Simulation summary

Within DFT (PBEsol), sodium antimonate (R3c, No. 161) is found to have an atomic volume of 12 A^3/atom. Measurements on NaSbO3 (R-3) find a volume of 12.92 Å³/atom (diffraction).
Within PET-OMat-S (machine-learned potential), MnPd (R-3m) (remark: not the ground state) is found to have an E_f of -0.1 eV atom⁻¹.